Ba3TmRu2O9 (P63/mmc): theory against experiment

Volume
- calculated, r2SCAN: 14.35 Å³/atom
- measured: 14.37 Å³/atom (diffraction)